Computed values

| Compound | Space group | Case | Functional | Remark | Result | experimental value |
|---|---|---|---|---|---|---|
| trigonal HfSeTe | P3m1 | - | r2SCAN+D3(BJ) | - | unit cell dimension a 3.856 angstrom; length of lattice vector c 6.501 angstrom | - |
| zincblende GaP | - | - | GGA-PBE | - | Voigt–Reuss–Hill shear modulus 52.08 GPa; Hill-averaged Young's modulus 127.8 GPa; elastic constant C11 128.4 GPa; elastic constant C12 53.05 GPa; elastic constant C44 64.70 GPa; ν_H 0.227 | shear modulus 56.5 GPa, Young's modulus 140 GPa, C11 141.2 GPa (zincblende, single crystal, 300 K, n-type, 1-8e16 cm-3), C12 62.53 GPa (zincblende, single crystal, 300 K, n-type, 1-8e16 cm-3), C44 71.43 GPa, Poisson's ratio 0.31 (single crystal) |
| In4AlP2As3 | C2 | (100) surface, 14.0 Å film | GGA-PBE | - | conduction band minimum below the vacuum level 3.3 eV | - |
| trigonal MgGeN2 (11-20) surface | P3m1 | film 8.1 angstroms in thickness | PBE+D3(BJ) | - | calculated lowest direct band-gap energy E_dir 0.670 eV | MgGeN2 (Pna21): band gap 4.28 eV (film, optical transmittance) |
| SnSSe | P-3m1 | sheet, 1 layer | PBE+D3(BJ) | doubtful | valence band maximum below the vacuum level 6.3 eV | - |
| Ag2Sc | - | film with its surfaces parallel to the (100) planes, ca. 7 Å thick | GGA-PBE | - | unit cell dimension a 3.568 angstrom; lattice constant b 8.969 angstrom; average nearest-neighbor distance 2.850 angstrom; out-of-plane distance between the outermost atoms 5.285 angstrom | - |
| monoclinic ordered ZnS0.8Se0.2 (010) surface | Cm | film 7.7 angstroms in thickness | Stillinger-Weber (force field) | - | surface energy σ 1.1 J m⁻² | - |
| HfO2 | P42/nmc | (100) surface, 10.8 Å film | HSE06@PBE | - | valence band maximum below the vacuum level 7.0 eV | - |
| trigonal Pb6SeTe5 | P-3m1 | Sb dopant on a Pb site (site 3 of 3), 1 of 18 replaced | GGA-PBEsol | - | ΔE_sub 1.2 eV | - |
| cubic ZnCo2Ge | Fm-3m | - | LDA (VWN) | - | mean density of states in a window of roughly ±0.2 eV centred on E_F 0.671 states/eV per atom; mean magnitude of the group velocity on the Fermi surface 2.611 10⁵ m/s | - |
| trigonal GaInPSb (11-20) surface | P3m1 | film 6.4 angstroms in thickness | GGA-PBE | - | surface energy σ 0.3 J m⁻² | - |
| Ag4Br3Cl | Pm-3m | - | GGA-PBE | - | calculated widest DOS gap near the Fermi level E_F 0.630 eV; calculated gap between the highest occupied and lowest unoccupied levels 0.630 eV | - |
| monoclinic TiGe2O6 (001) surface | C2 | film 17.6 angstroms in thickness | PBE+U | - | valence band maximum below the vacuum level 8.0 eV | - |
| rhombohedral BiSnSbTe4 | R3m | 2D slab, layer count 1 | LDA | - | conduction band minimum below the vacuum level 4.6 eV | - |
| SnSi3C4 | P3m1 | - | GGA-PBEsol | - | calculated bandgap energy 1.0 eV | - |
| TaW2Mo2C5 | P3m1 | Mn substituting for W (site 1 of 2), 25% Mn | GGA-PBE | - | mean density of states in a window of roughly ±0.4 eV centred on E_F 0.350 states/eV per atom | - |
| IrO2 | P42/mnm | (100) surface, 9.1 Å film | GGA-PBE | - | surface energy σ 1.9 J m⁻² | - |
| 15R-ZnS | R3m | (11-20) surface, 5.8 Å film | PBE+D3(BJ) | - | valence band maximum below the vacuum level 6.0 eV | ZnS (phase not stated): ionisation energy 7.5 eV (photothreshold) |
| LiYGa4 | P-6m2 | Hf substituting for Y, 25% Hf | rev-vdW-DF2 | doubtful | mean density of states in a window of roughly ±0.4 eV centred on E_F 0.223 states/eV per atom | - |
| trigonal Sn3SeTe2 (10-10) surface | P-3m1 | film 15.1 angstroms in thickness | HSE | - | calculated lowest direct band-gap energy E_dir 0.333 eV | - |
| monoclinic Al2CS | Cm | neutral Al monovacancy (4-fold site), -1.6% biaxial epitaxial strain on (11-20) (ordered-phase indexing), 32-atom simulation cell, elemental phases as reference | GGA-PBEsol | - | ΔE_f 3.9 eV | - |
| monoclinic Sc2InBN4 (010) surface | Cm | film 5.2 angstroms in thickness | GGA-PBE | doubtful: the cells may differ in a second way, such as a distortion that only some of them made, so their differences needn't come from the stated change | calculated lowest direct band-gap energy E_dir 0.778 eV | - |
| rhombohedral ordered Hf0.5Ti0.5C | R-3m | neutral Hf-on-Ti antisite defect, 28-atom supercell | r²SCAN | - | mean density of states in a window of roughly ±0.4 eV centred on E_F 0.136 states/eV per atom | - |
| monoclinic ZnCd2O3 | C2/m | - | MACE-MPA-0 (machine-learned potential) | - | ΔE_f -1.2 eV atom⁻¹ | - |
| orthorhombic SnCu2Au (001) surface | Cmcm | film 8.8 angstroms in thickness | PET-OMAD-S (machine-learned potential) | - | surface energy σ 0.9 J m⁻² | - |
| PbSrSn2O6 | P4/mmm | - | r²SCAN | doubtful | hole conductivity effective mass (directional harmonic mean) 1.335 mₑ | - |
| double perovskite TiLa2MgO6 (010) surface | - | film 11.3 angstroms in thickness | GGA-PBE | - | calculated bandgap energy 2.9 eV | - |
| rutile SnO2 | P42/mnm | (001) surface, 4.8 Å film | revTPSS | - | valence band maximum below the vacuum level 6.2 eV | SnO2 (P42/mnm): ionisation energy 8.6 eV |
| hcp Pd | P63/mmc | (10-10) surface, 19.2 Å film | GGA-PBE | - | calculated bandgap energy 0.0 eV | bulk Pd (Fm-3m): band gap 0 eV (a metal, no gap) |
| Pt2Mo-type Ni2V (001) surface | - | film 11.4 angstroms in thickness | GGA-PBEsol | - | vacuum work function 4.9 eV | - |
| rhombohedral Al2B3As5 | R3m | - | PET-OMAD-S (machine-learned potential) | - | volume per atom 17 Å3/atom | - |
| CuAl | - | film with its surfaces parallel to the (11-20) planes, roughly 8 Å in thickness, outermost Al sites occupied by Co | GGA-PBEsol | - | magnetic moment 0.1 μB/atom | - |